Relaxed structures from a DFT study of Pt on Al's site in AlF3 (R-3c)

They can include metastable forms and reference structures, such as a clean host or a free molecule. Learned potentials proposed many of the starting structures, and made any amorphous part.

A periodic cell (Al15F48Pt, net moment 1 μB), relaxed in HSE06:
64
Lattice="-4.884 -8.4593 0 -9.768 0 0 -4.884 -2.8198 -8.323" pbc="T T T"
F -14.272 -9.886 -7.277
F -16.075 -8.081 -7.271
F -11.138 -8.121 -7.325
F -13.608 -7.432 -7.276
F -11.77 -5.671 -7.253
F -6.878 -5.586 -7.342
F -8.795 -3.9 -7.254
F -11.235 -3.192 -7.332
F -8.728 -7.264 -7.221
F -13.681 -4.11 -7.215
F -6.47 -3.02 -7.203
F -9.035 -9.679 -7.13
Al -14.653 -8.463 -6.247
Al -9.731 -8.392 -6.201
Al -7.356 -4.257 -6.224
Al -12.176 -4.248 -6.217
F -12.649 -2.79 -5.272
F -15.693 -9.491 -5.216
F -10.789 -9.516 -5.236
F -13.241 -8.846 -5.208
F -15.024 -7.043 -5.214
F -10.253 -7.016 -5.195
F -8.326 -5.358 -5.21
F -5.879 -4.584 -5.243
F -10.735 -4.54 -5.208
F -13.165 -5.294 -5.131
F -7.762 -2.871 -5.141
F -8.355 -8.69 -5.048
Al -14.649 -5.644 -4.167
Al -9.765 -5.644 -4.167
Al -12.207 -1.414 -4.167
Al -7.323 -1.414 -4.167
F -11.176 -2.597 -3.286
F -11.769 -8.416 -3.193
F -6.366 -5.993 -3.204
F -6.881 -8.497 -3.062
F -13.652 -6.703 -3.091
F -8.796 -6.748 -3.126
F -11.205 -5.929 -3.125
F -9.278 -4.272 -3.139
F -4.507 -4.244 -3.12
F -6.29 -2.441 -3.125
F -8.741 -1.771 -3.098
F -3.838 -1.796 -3.118
Al -12.174 -7.03 -2.111
Al -7.355 -7.039 -2.117
Al -9.799 -2.895 -2.133
Al -4.878 -2.824 -2.087
F -10.496 -1.609 -1.204
F -13.061 -8.267 -1.131
F -10.736 -7.387 -1.081
F -5.85 -7.178 -1.119
F -7.761 -5.616 -1.082
F -10.803 -4.023 -1.113
F -5.923 -3.855 -1.058
F -3.456 -3.206 -1.063
F -5.258 -1.401 -1.057
F -8.296 -8.095 -1.002
F -12.653 -5.702 -0.993
F -8.393 -3.166 -1.009
Al -12.207 -4.234 -0.005
Al -7.324 -4.234 -0.005
Pt -9.766 -0.004 -0.005
Al -4.881 -0.004 -0.006

A periodic cell (Al15F48Pt, charge -1, net moment 2 μB), relaxed in HSE06 with forces of up to 0.16 eV/Å left:
64
Lattice="-4.884 -8.4593 0 -9.768 0 0 -4.884 -2.8198 -8.323" pbc="T T T"
F -14.261 -9.893 -7.265
F -11.147 -8.153 -7.33
F -16.068 -8.086 -7.265
F -13.602 -7.426 -7.267
F -6.896 -5.597 -7.333
F -11.235 -3.196 -7.333
F -8.734 -7.276 -7.234
F -11.684 -5.723 -7.233
F -8.861 -3.945 -7.235
F -9.016 -9.689 -7.14
F -13.633 -4.272 -7.139
F -6.631 -2.981 -7.141
Al -14.643 -8.468 -6.249
Al -9.731 -8.426 -6.22
Al -12.18 -4.282 -6.221
Al -7.366 -4.234 -6.221
F -10.784 -9.557 -5.255
F -5.859 -4.582 -5.258
F -12.631 -2.802 -5.258
F -15.685 -9.491 -5.215
F -13.232 -8.86 -5.22
F -15.003 -7.051 -5.218
F -10.233 -7.033 -5.204
F -8.321 -5.363 -5.205
F -10.723 -4.544 -5.204
F -8.354 -8.705 -5.05
F -13.109 -5.332 -5.047
F -7.809 -2.903 -5.049
Al -14.643 -5.647 -4.165
Al -9.759 -5.647 -4.165
Al -12.201 -1.418 -4.165
Al -7.317 -1.418 -4.165
F -11.709 -8.391 -3.281
F -6.41 -5.963 -3.284
F -11.165 -2.591 -3.281
F -6.887 -8.493 -3.072
F -8.795 -6.751 -3.127
F -13.66 -6.713 -3.072
F -11.197 -5.931 -3.126
F -9.285 -4.262 -3.127
F -4.515 -4.244 -3.113
F -6.287 -2.434 -3.11
F -3.834 -1.804 -3.116
F -8.735 -1.737 -3.075
Al -12.153 -7.06 -2.109
Al -7.339 -7.013 -2.11
Al -9.788 -2.869 -2.111
Al -4.876 -2.827 -2.081
F -12.887 -8.314 -1.19
F -5.886 -7.023 -1.192
F -10.504 -1.606 -1.191
F -10.657 -7.35 -1.095
F -7.835 -5.572 -1.098
F -10.785 -4.02 -1.097
F -5.917 -3.869 -1.063
F -3.451 -3.209 -1.066
F -5.258 -1.402 -1.066
F -8.284 -8.099 -0.998
F -12.623 -5.699 -0.998
F -8.372 -3.142 -1
Al -12.201 -4.238 -0.004
Al -7.317 -4.237 -0.004
Pt -9.759 -0.008 -0.004
Al -4.875 -0.008 -0.004

A periodic cell (Al15F48Pt, charge -4, net moment 1 μB), relaxed in HSE06 with forces of up to 0.24 eV/Å left:
64
Lattice="-4.884 -8.4593 0 -9.768 0 0 -4.884 -2.8198 -8.323" pbc="T T T"
Al -14.654 -11.164 -8.315
Al -12.12 -6.993 -8.286
Al -16.908 -7.081 -8.222
F -10.836 -7.984 -7.546
F -15.134 -6.908 -7.538
Pt -14.139 -3.735 -7.529
F -7.082 -5.417 -7.377
F -14.187 -9.719 -7.335
F -16.382 -8.607 -7.295
F -11.557 -5.612 -7.317
F -8.901 -3.792 -7.205
F -11.14 -2.996 -7.25
F -6.704 -2.805 -7.18
F -9.094 -9.766 -7.131
F -8.546 -7.27 -7.074
F -13.091 -7.549 -6.929
Al -14.732 -8.278 -6.387
Al -9.664 -8.442 -6.28
Al -12.294 -4.156 -6.303
Al -7.352 -4.063 -6.267
F -10.943 -9.362 -5.37
F -15.712 -9.355 -5.243
F -15.103 -6.991 -5.151
F -10.162 -6.994 -5.218
F -8.351 -5.219 -5.215
F -10.784 -4.525 -5.206
F -13.13 -5.342 -5.052
F -5.978 -4.532 -5.149
F -12.574 -2.749 -5.073
F -13.433 -8.856 -5.039
F -8.456 -8.752 -4.95
F -7.809 -2.809 -5.007
Al -12.215 -9.762 -4.167
Al -9.762 -5.579 -4.18
Al -4.879 -5.565 -4.167
Al -17.014 -9.792 -4.144
F -10.945 -2.408 -3.377
F -11.707 -8.3 -3.281
F -6.069 -2.239 -3.255
F -6.353 -5.851 -3.164
F -6.863 -8.367 -3.127
F -13.675 -6.627 -3.096
F -8.718 -6.629 -3.114
F -11.182 -5.915 -3.133
F -9.29 -4.2 -3.116
F -4.462 -4.143 -3.131
F -8.526 -1.772 -2.91
F -3.621 -1.757 -2.916
Al -12.223 -6.995 -2.073
Al -9.78 -2.765 -2.061
Al -4.822 -2.746 -2.055
Al -7.239 -6.978 -2.019
F -11.009 -3.898 -1.373
F -6.066 -3.73 -1.259
F -12.992 -8.181 -1.21
F -10.5 -1.492 -1.222
F -10.669 -7.277 -1.116
F -5.856 -7.162 -1.117
F -12.646 -5.589 -1.054
F -8.333 -8.06 -1.047
F -7.787 -5.565 -0.995
F -5.272 -1.318 -1.049
F -8.486 -3.265 -0.898
F -3.601 -3.253 -0.909

A periodic cell (Al15F48Pt, charge +3, net moment 2 μB), relaxed in HSE06:
64
Lattice="-4.884 -8.4593 0 -9.768 0 0 -4.884 -2.8198 -8.323" pbc="T T T"
F -11.101 -8.15 -7.367
F -6.912 -5.562 -7.353
F -14.302 -9.876 -7.278
F -16.041 -8.047 -7.293
F -13.575 -7.448 -7.259
F -11.269 -3.206 -7.348
F -9.112 -9.894 -7.223
F -8.711 -7.399 -7.218
F -11.801 -5.657 -7.242
F -13.785 -4.071 -7.239
F -8.761 -3.862 -7.233
F -6.394 -2.941 -7.232
Al -14.648 -8.459 -6.237
Al -9.796 -8.355 -6.164
Al -12.094 -4.258 -6.161
Al -7.404 -4.313 -6.162
F -10.812 -9.524 -5.275
F -5.885 -4.586 -5.265
F -12.624 -2.807 -5.252
F -15.718 -9.478 -5.224
F -13.252 -8.861 -5.19
F -15.009 -7.043 -5.205
F -10.315 -6.993 -5.201
F -8.321 -5.44 -5.192
F -13.169 -5.265 -5.153
F -10.659 -4.488 -5.193
F -8.408 -8.78 -5.13
F -7.739 -2.876 -5.146
Al -14.65 -5.64 -4.162
Al -9.766 -5.64 -4.163
Al -12.208 -1.41 -4.162
Al -7.323 -1.41 -4.163
F -11.793 -8.403 -3.179
F -6.363 -6.014 -3.172
F -11.123 -2.499 -3.195
F -6.908 -8.472 -3.074
F -8.873 -6.792 -3.133
F -13.647 -6.693 -3.06
F -11.211 -5.839 -3.133
F -9.217 -4.286 -3.125
F -4.522 -4.236 -3.121
F -6.279 -2.419 -3.136
F -8.72 -1.756 -3.05
F -3.813 -1.801 -3.102
Al -12.128 -6.966 -2.163
Al -7.438 -7.021 -2.164
Al -9.736 -2.925 -2.161
Al -4.884 -2.82 -2.088
F -13.137 -8.34 -1.093
F -10.771 -7.418 -1.093
F -5.747 -7.208 -1.087
F -7.731 -5.622 -1.083
F -10.82 -3.88 -1.107
F -5.956 -3.831 -1.066
F -10.418 -1.385 -1.101
F -8.263 -8.074 -0.978
F -12.619 -5.718 -0.973
F -3.49 -3.232 -1.033
F -8.43 -3.13 -0.958
F -5.23 -1.404 -1.047
Pt -14.65 -8.458 -0.001
Al -12.208 -4.229 -0.002
Al -7.323 -4.23 -0.001
Al -4.882 0 -0.001

A periodic cell (Al15F48Pt, charge +3), relaxed in DD-RSH-CAM with forces of up to 0.35 eV/Å left:
64
Lattice="-4.884 -8.4593 0 -9.768 0 0 -4.884 -2.8198 -8.323" pbc="T T T"
F -11.018 -8.081 -7.385
F -7.025 -5.511 -7.386
F -11.243 -3.331 -7.38
F -9.127 -9.995 -7.288
F -14.481 -9.888 -7.284
F -15.97 -7.889 -7.288
F -13.493 -7.598 -7.281
F -13.829 -4.026 -7.26
F -6.351 -2.918 -7.277
F -8.658 -7.509 -7.182
F -11.922 -5.676 -7.187
F -8.71 -3.749 -7.187
Al -14.649 -8.459 -6.242
Al -9.819 -8.273 -6.111
Al -12.047 -4.277 -6.13
Al -7.442 -4.346 -6.127
F -10.864 -9.441 -5.321
F -5.93 -4.696 -5.307
F -12.511 -2.783 -5.317
F -15.803 -9.327 -5.206
F -13.325 -9.023 -5.201
F -14.828 -7.031 -5.204
F -10.318 -6.951 -5.176
F -8.368 -5.44 -5.198
F -10.653 -4.518 -5.173
F -8.498 -8.861 -5.116
F -13.192 -5.135 -5.113
F -7.617 -2.924 -5.109
Al -14.649 -5.64 -4.163
Al -9.766 -5.641 -4.162
Al -12.208 -1.411 -4.163
Al -7.324 -1.41 -4.163
F -11.915 -8.356 -3.216
F -8.878 -6.763 -3.151
F -6.34 -6.144 -3.213
F -11.034 -2.42 -3.209
F -11.164 -5.842 -3.127
F -9.215 -4.332 -3.149
F -4.704 -4.248 -3.121
F -6.206 -2.257 -3.125
F -3.729 -1.953 -3.12
F -7.02 -8.496 -3.009
F -13.602 -6.583 -3.018
F -8.668 -1.84 -3.006
Al -7.482 -7.003 -2.195
Al -12.091 -6.935 -2.197
Al -9.714 -3.009 -2.217
Al -4.883 -2.821 -2.083
F -10.821 -7.531 -1.138
F -5.698 -7.246 -1.065
F -7.609 -5.603 -1.139
F -10.874 -3.769 -1.142
F -13.181 -8.355 -1.048
F -6.039 -3.681 -1.044
F -3.563 -3.391 -1.037
F -5.051 -1.392 -1.042
F -10.403 -1.281 -1.041
F -8.288 -7.948 -0.946
F -12.506 -5.768 -0.938
F -8.514 -3.199 -0.942
Pt -4.884 -8.455 0
Al -12.208 -4.229 -0.001
Al -7.324 -4.23 -0.001
Al -4.881 -0.001 -0.001

A periodic cell (Al15F48Pt, charge +2, net moment 1 μB), relaxed in DD-RSH-CAM with forces of up to 0.84 eV/Å left:
64
Lattice="-4.884 -8.4593 0 -9.768 0 0 -4.884 -2.8198 -8.323" pbc="T T T"
F -11.044 -8.069 -7.372
F -7.027 -5.535 -7.373
F -11.219 -3.321 -7.372
F -14.462 -9.885 -7.281
F -15.979 -7.909 -7.283
F -13.51 -7.584 -7.281
F -6.349 -3.035 -7.274
F -9.214 -9.924 -7.242
F -8.658 -7.494 -7.204
F -11.911 -5.686 -7.2
F -13.72 -4 -7.233
F -8.71 -3.754 -7.203
Al -14.65 -8.459 -6.242
Al -9.796 -8.337 -6.157
Al -12.117 -4.264 -6.173
Al -7.413 -4.318 -6.153
F -10.868 -9.442 -5.298
F -5.924 -4.693 -5.297
F -12.499 -2.785 -5.287
F -15.786 -9.339 -5.206
F -13.318 -9.005 -5.205
F -14.844 -7.035 -5.207
F -10.228 -6.993 -5.182
F -8.37 -5.368 -5.192
F -10.718 -4.576 -5.197
F -8.475 -8.873 -5.125
F -13.206 -5.153 -5.108
F -7.611 -2.903 -5.124
Al -14.65 -5.64 -4.162
Al -9.766 -5.64 -4.162
Al -12.207 -1.41 -4.162
Al -7.324 -1.41 -4.162
F -11.92 -8.376 -3.201
F -6.327 -6.125 -3.218
F -11.057 -2.407 -3.2
F -8.814 -6.704 -3.128
F -11.162 -5.912 -3.132
F -9.304 -4.287 -3.143
F -4.688 -4.244 -3.119
F -6.213 -2.274 -3.121
F -3.746 -1.94 -3.12
F -7.033 -8.494 -3.038
F -13.607 -6.586 -3.029
F -8.663 -1.838 -3.028
Al -12.119 -6.962 -2.171
Al -7.415 -7.015 -2.152
Al -9.736 -2.943 -2.168
Al -4.882 -2.821 -2.083
F -13.18 -8.246 -1.05
F -10.82 -7.525 -1.122
F -5.813 -7.275 -1.093
F -7.622 -5.593 -1.125
F -10.873 -3.786 -1.121
F -10.316 -1.356 -1.082
F -8.312 -7.959 -0.952
F -12.505 -5.744 -0.952
F -6.021 -3.695 -1.044
F -3.552 -3.37 -1.042
F -8.487 -3.211 -0.953
F -5.069 -1.395 -1.044
Pt -14.648 -8.456 -0.012
Al -12.208 -4.23 -0.001
Al -7.324 -4.23 -0.001
Al -4.882 0 -0.001

A periodic cell (Al15F48Pt, charge +1), relaxed in DD-RSH-CAM with forces of up to 0.55 eV/Å left:
64
Lattice="-4.884 -8.4593 0 -9.768 0 0 -4.884 -2.8198 -8.323" pbc="T T T"
Pt -19.529 -11.274 -8.319
F -14.419 -9.88 -7.279
F -11.079 -8.05 -7.344
F -15.997 -7.95 -7.278
F -13.537 -7.548 -7.281
F -7.024 -5.571 -7.344
F -11.198 -3.299 -7.345
F -9.264 -9.841 -7.221
F -8.669 -7.465 -7.227
F -11.897 -5.678 -7.225
F -13.656 -3.974 -7.223
F -8.734 -3.776 -7.226
F -6.376 -3.108 -7.224
Al -14.65 -8.459 -6.242
Al -9.772 -8.393 -6.194
Al -12.148 -4.257 -6.195
Al -7.378 -4.268 -6.194
F -10.857 -9.435 -5.26
F -5.932 -4.688 -5.262
F -12.507 -2.795 -5.263
F -15.76 -9.372 -5.203
F -13.303 -8.965 -5.206
F -14.884 -7.041 -5.205
F -10.151 -7.017 -5.195
F -8.378 -5.283 -5.194
F -10.767 -4.616 -5.195
F -8.436 -8.864 -5.131
F -13.223 -5.177 -5.13
F -7.636 -2.876 -5.131
Al -14.65 -5.64 -4.163
Al -9.766 -5.639 -4.162
Al -12.208 -1.41 -4.163
Al -7.324 -1.41 -4.163
F -11.896 -8.404 -3.194
F -6.309 -6.103 -3.195
F -11.096 -2.415 -3.194
F -7.025 -8.485 -3.063
F -8.765 -6.664 -3.13
F -13.6 -6.592 -3.064
F -11.153 -5.996 -3.131
F -9.381 -4.261 -3.129
F -4.648 -4.239 -3.12
F -6.228 -2.314 -3.12
F -3.772 -1.907 -3.122
F -8.675 -1.844 -3.065
Al -12.154 -7.011 -2.131
Al -7.384 -7.022 -2.131
Al -9.76 -2.885 -2.131
Al -4.882 -2.82 -2.084
F -13.155 -8.174 -1.103
F -10.798 -7.504 -1.101
F -5.877 -7.309 -1.103
F -7.635 -5.601 -1.101
F -10.862 -3.813 -1.098
F -10.265 -1.437 -1.104
F -8.334 -7.981 -0.98
F -12.508 -5.708 -0.982
F -5.994 -3.731 -1.045
F -3.535 -3.329 -1.047
F -8.453 -3.229 -0.982
F -5.113 -1.399 -1.046
Al -12.208 -4.23 -0.001
Al -7.324 -4.23 -0.002
Al -4.882 0 -0.001

A periodic cell (Al15F48Pt, net moment 1 μB), relaxed in DD-RSH-CAM:
64
Lattice="-4.884 -8.4593 0 -9.768 0 0 -4.884 -2.8198 -8.323" pbc="T T T"
F -6.985 -5.567 -7.368
F -14.41 -9.886 -7.279
F -16.003 -7.962 -7.275
F -11.072 -8.029 -7.342
F -13.539 -7.553 -7.28
F -11.185 -3.299 -7.347
F -8.66 -7.353 -7.195
F -11.883 -5.686 -7.228
F -13.626 -4.009 -7.202
F -8.746 -3.794 -7.238
F -6.406 -3.105 -7.185
F -9.147 -9.694 -7.101
Al -14.652 -8.464 -6.248
Al -9.735 -8.387 -6.19
Al -7.357 -4.256 -6.222
Al -12.175 -4.249 -6.212
F -5.93 -4.695 -5.257
F -12.535 -2.774 -5.288
F -15.763 -9.369 -5.217
F -10.86 -9.417 -5.243
F -13.309 -8.968 -5.211
F -14.881 -7.043 -5.216
F -10.167 -7.009 -5.194
F -8.38 -5.277 -5.219
F -10.786 -4.617 -5.198
F -13.213 -5.185 -5.11
F -7.645 -2.885 -5.122
F -8.424 -8.777 -5.024
Al -14.65 -5.643 -4.167
Al -9.765 -5.644 -4.167
Al -12.207 -1.414 -4.167
Al -7.323 -1.414 -4.167
F -11.106 -2.51 -3.31
F -11.886 -8.402 -3.213
F -6.317 -6.103 -3.224
F -8.745 -6.67 -3.136
F -13.601 -6.592 -3.077
F -11.151 -6.01 -3.116
F -9.364 -4.278 -3.141
F -4.65 -4.245 -3.118
F -6.222 -2.319 -3.122
F -8.672 -1.87 -3.091
F -3.768 -1.918 -3.116
F -6.995 -8.514 -3.045
Al -12.174 -7.031 -2.112
Al -7.356 -7.039 -2.122
Al -9.796 -2.901 -2.144
Al -4.88 -2.824 -2.086
F -13.127 -8.181 -1.151
F -10.385 -1.593 -1.234
F -10.785 -7.493 -1.097
F -5.905 -7.28 -1.131
F -7.647 -5.602 -1.105
F -10.871 -3.935 -1.139
F -5.992 -3.735 -1.054
F -3.528 -3.326 -1.059
F -5.121 -1.401 -1.056
F -8.346 -7.989 -0.987
F -12.546 -5.72 -0.966
F -8.458 -3.258 -0.992
Al -12.207 -4.234 -0.005
Al -7.324 -4.234 -0.005
Pt -9.765 -0.004 -0.005
Al -4.882 -0.004 -0.006

A periodic cell (Al15F48Pt, charge -1, net moment 2 μB), relaxed in DD-RSH-CAM with forces of up to 0.10 eV/Å left:
64
Lattice="-4.884 -8.4593 0 -9.768 0 0 -4.884 -2.8198 -8.323" pbc="T T T"
F -11.08 -8.071 -7.356
F -7.003 -5.579 -7.357
F -11.2 -3.295 -7.36
F -14.4 -9.89 -7.269
F -15.999 -7.97 -7.268
F -13.537 -7.544 -7.273
F -8.665 -7.352 -7.201
F -11.785 -5.746 -7.198
F -8.833 -3.847 -7.199
F -9.102 -9.704 -7.095
F -13.602 -4.189 -7.094
F -6.576 -3.05 -7.096
Al -14.643 -8.467 -6.248
Al -9.735 -8.421 -6.207
Al -12.173 -4.282 -6.207
Al -7.371 -4.24 -6.206
F -10.856 -9.463 -5.266
F -5.908 -4.692 -5.267
F -12.512 -2.788 -5.268
F -15.755 -9.369 -5.217
F -13.303 -8.981 -5.221
F -14.865 -7.051 -5.22
F -10.155 -7.028 -5.2
F -8.365 -5.3 -5.199
F -10.757 -4.613 -5.2
F -8.422 -8.784 -5.019
F -13.145 -5.233 -5.017
F -7.71 -2.922 -5.018
Al -14.643 -5.648 -4.165
Al -9.759 -5.647 -4.165
Al -12.201 -1.418 -4.165
Al -7.317 -1.418 -4.165
F -11.809 -8.373 -3.313
F -6.374 -6.062 -3.314
F -11.097 -2.511 -3.311
F -7.007 -8.507 -3.063
F -8.762 -6.682 -3.13
F -13.611 -6.603 -3.064
F -11.154 -5.995 -3.131
F -9.363 -4.266 -3.13
F -4.654 -4.244 -3.111
F -6.215 -2.314 -3.11
F -3.763 -1.926 -3.114
F -8.663 -1.832 -3.065
Al -12.148 -7.055 -2.124
Al -7.345 -7.013 -2.124
Al -9.783 -2.874 -2.124
Al -4.876 -2.828 -2.083
F -12.943 -8.245 -1.235
F -5.916 -7.106 -1.237
F -10.417 -1.591 -1.235
F -10.686 -7.448 -1.132
F -7.734 -5.549 -1.132
F -10.854 -3.943 -1.129
F -5.982 -3.751 -1.058
F -3.52 -3.325 -1.062
F -5.119 -1.405 -1.062
F -8.319 -8 -0.971
F -12.516 -5.716 -0.974
F -8.439 -3.224 -0.974
Al -12.201 -4.238 -0.004
Al -7.317 -4.238 -0.004
Pt -9.76 -0.007 -0.004
Al -4.875 -0.008 -0.004

A periodic cell (Al15F48Pt, charge -4, net moment 1 μB), relaxed in DD-RSH-CAM:
64
Lattice="-4.884 -8.4593 0 -9.768 0 0 -4.884 -2.8198 -8.323" pbc="T T T"
Al -14.644 -11.169 -8.312
Al -12.137 -6.995 -8.289
Al -16.901 -7.085 -8.213
F -10.853 -7.917 -7.489
Pt -14.143 -3.598 -7.476
F -15.214 -6.868 -7.448
F -7.179 -5.423 -7.398
F -14.273 -9.724 -7.347
F -16.371 -8.613 -7.31
F -11.674 -5.647 -7.272
F -11.086 -3.093 -7.261
F -8.863 -3.712 -7.176
F -6.679 -2.873 -7.175
F -9.172 -9.731 -7.126
F -8.532 -7.321 -7.084
F -13.161 -7.622 -7.026
Al -14.756 -8.284 -6.4
Al -9.673 -8.419 -6.258
Al -12.3 -4.145 -6.299
Al -7.354 -4.089 -6.267
F -10.941 -9.31 -5.345
F -15.752 -9.25 -5.214
F -10.079 -6.994 -5.197
F -8.397 -5.16 -5.218
F -6.01 -4.672 -5.207
F -10.815 -4.594 -5.211
F -13.428 -8.974 -5.115
F -14.932 -7.025 -5.127
F -12.432 -2.74 -5.078
F -8.477 -8.824 -4.961
F -13.147 -5.246 -5.021
F -7.664 -2.84 -4.985
Al -12.207 -9.771 -4.175
Al -9.763 -5.568 -4.182
Al -4.872 -5.568 -4.178
Al -17.012 -9.79 -4.134
F -11.808 -8.282 -3.324
F -10.918 -2.319 -3.337
F -6.314 -5.944 -3.198
F -4.611 -4.125 -3.154
F -6.048 -2.137 -3.198
F -6.979 -8.381 -3.103
F -8.686 -6.55 -3.12
F -13.621 -6.505 -3.082
F -11.126 -5.972 -3.128
F -9.374 -4.184 -3.13
F -3.599 -1.853 -2.947
F -8.495 -1.845 -2.942
Al -12.212 -6.99 -2.095
Al -9.765 -2.768 -2.06
Al -4.822 -2.751 -2.051
Al -7.251 -6.967 -2.039
F -13.067 -8.12 -1.287
F -10.996 -3.841 -1.325
F -6.085 -3.642 -1.205
F -10.374 -1.502 -1.189
F -10.718 -7.388 -1.13
F -5.907 -7.205 -1.138
F -12.528 -5.592 -1.062
F -8.369 -7.961 -1.038
F -7.692 -5.531 -1.044
F -3.618 -3.35 -0.952
F -5.134 -1.337 -1.022
F -8.511 -3.311 -0.898

A periodic cell (Al15F48Pt, charge +3, net moment 2 μB), relaxed in DD-RSH-CAM with forces of up to 0.14 eV/Å left:
64
Lattice="-4.884 -8.4593 0 -9.768 0 0 -4.884 -2.8198 -8.323" pbc="T T T"
F -11.211 -3.339 -7.376
F -16.145 -8.205 -7.293
F -11.083 -8.076 -7.321
F -13.597 -7.626 -7.323
F -8.648 -7.47 -7.285
F -7.023 -5.628 -7.337
F -13.723 -3.973 -7.274
F -8.707 -3.8 -7.26
F -6.341 -3.067 -7.261
F -14.441 -9.899 -7.188
F -9.219 -9.864 -7.239
F -11.971 -5.7 -7.176
Al -9.774 -8.377 -6.166
Al -12.089 -4.267 -6.152
Al -7.418 -4.305 -6.16
Al -14.439 -8.532 -6.078
F -14.864 -7.032 -5.285
F -5.935 -4.684 -5.284
F -12.456 -2.761 -5.315
F -10.767 -9.476 -5.205
F -8.353 -8.816 -5.201
F -10.169 -7.003 -5.209
F -8.359 -5.336 -5.173
F -10.703 -4.582 -5.198
F -7.64 -2.854 -5.179
F -15.678 -9.329 -5.131
F -13.116 -8.881 -5.122
F -13.228 -5.122 -5.114
Al -9.764 -5.64 -4.164
Al -4.883 -5.636 -4.162
Al -2.444 -1.412 -4.155
Al -7.263 -1.441 -4.113
F -6.307 -6.174 -3.225
F -11.173 -5.946 -3.162
F -11.123 -2.437 -3.159
F -3.857 -1.905 -3.24
F -11.824 -8.443 -3.092
F -8.827 -6.702 -3.129
F -13.594 -6.65 -3.089
F -9.354 -4.284 -3.115
F -4.669 -4.276 -3.068
F -6.304 -2.435 -3.112
F -8.692 -1.834 -3.074
F -7.058 -8.513 -3.011
Al -12.119 -6.971 -2.175
Al -7.444 -7.014 -2.169
Al -9.748 -2.912 -2.151
Al -4.937 -2.782 -2.128
F -13.193 -8.214 -1.068
F -5.813 -7.31 -1.052
F -7.575 -5.592 -1.132
F -3.545 -3.121 -1.136
F -10.308 -1.418 -1.087
F -5.158 -1.308 -1.142
F -10.845 -7.398 -1.016
F -12.565 -5.632 -1.042
F -10.871 -3.831 -1.044
F -5.963 -3.678 -0.974
F -8.472 -3.229 -0.967
F -8.336 -7.919 -0.935
Al -2.602 -4.088 -0.165
Al -9.777 -8.458 -0.006
Al -7.32 -4.231 0
Pt -9.765 -0.001 -0.002

A periodic cell (Al15F48Pt, charge +3, net moment 2 μB), relaxed in HSE06:
64
Lattice="-4.884 -8.4593 0 -9.768 0 0 -4.884 -2.8198 -8.323" pbc="T T T"
Al -12.195 -7.046 -8.308
F -6.906 -5.596 -7.361
F -11.29 -3.223 -7.369
F -14.483 -9.783 -7.291
F -16.22 -8.266 -7.271
F -11.063 -8.143 -7.325
F -13.636 -7.471 -7.279
F -8.776 -3.821 -7.258
F -9.106 -9.893 -7.224
F -8.549 -7.47 -7.213
F -11.832 -5.674 -7.201
F -13.788 -4.07 -7.24
F -6.399 -2.957 -7.243
Al -7.41 -4.293 -6.186
Al -14.542 -8.45 -6.088
Al -9.769 -8.424 -6.126
Al -12.093 -4.258 -6.146
F -15.054 -7 -5.253
F -5.899 -4.561 -5.268
F -12.573 -2.79 -5.262
F -10.743 -9.582 -5.216
F -13.12 -8.821 -5.193
F -10.245 -7.009 -5.226
F -8.31 -5.427 -5.214
F -10.644 -4.496 -5.21
F -7.764 -2.854 -5.183
F -15.631 -9.446 -5.102
F -8.33 -8.774 -5.143
F -13.19 -5.242 -5.141
Al -9.749 -5.64 -4.179
Al -4.901 -5.612 -4.157
Al -12.199 -1.424 -4.118
Al -7.293 -1.445 -4.137
F -11.758 -8.435 -3.152
F -6.37 -6.029 -3.181
F -11.216 -5.86 -3.186
F -3.881 -1.804 -3.166
F -8.872 -6.782 -3.129
F -13.659 -6.736 -3.114
F -9.219 -4.289 -3.133
F -4.522 -4.259 -3.083
F -11.164 -2.538 -3.129
F -6.349 -2.511 -3.114
F -8.752 -1.739 -3.09
F -6.937 -8.492 -3.002
Al -12.141 -6.969 -2.21
Al -7.449 -7.011 -2.152
Al -9.707 -2.919 -2.163
Al -4.924 -2.808 -2.108
F -13.143 -8.319 -1.103
F -10.813 -7.366 -1.086
F -5.749 -7.21 -1.077
F -12.641 -5.646 -1.071
F -7.701 -5.611 -1.071
F -10.745 -3.928 -1.055
F -3.483 -3.105 -1.076
F -10.405 -1.404 -1.093
F -5.282 -1.361 -1.106
F -5.903 -3.819 -0.993
F -8.388 -3.123 -0.977
F -8.309 -8.014 -0.937
Al -2.473 -4.137 -0.159
Al -9.821 -8.465 -0.039
Pt -9.762 -0.005 -0.004
